skutterudite EuRu4Sb12: calculated and measured properties

Debye temperature. Experiment gives 262 K (filled skutterudite, single crystal, calorimetric, with separate Einstein mode). Calculations give 251 K with BLYP, 292 K with r2SCANh, 313 K with PBE0, 287 K with HSE, 325 K with r2SCAN0, 264 K with revPBE, 263 K with RPBE, 276 K with GGA-PBEsol, 267 K with GGA-PBE, 288 K with r2SCAN+D4, 281 K with revPBE+D3, 286 K with r²SCAN, 288 K with r2SCAN+rVV10 and 281 K with DFT-LDA.

Lattice constant a. In the lab it is 9.282 Å (filled skutterudite) and 9.288 Å (single crystal, 296 K, single-crystal X-ray diffraction). Calculations give 9.51 Å with LAK, 9.207 Å with DFT-LDA, 9.229 Å with revPBE+D3, 9.284 Å with HSE, 9.458 Å with B3LYP, 9.399 Å with GGA-PBE, 9.28 Å with PBE0, 9.463 Å with RPBE, 9.269 Å with GGA-PBEsol, 9.283 Å with PBE+D3, 9.211 Å with HSEsol, 9.289 Å with r2SCAN+D3, 9.341 Å with r²SCAN and 9.257 Å with r2SCAN0.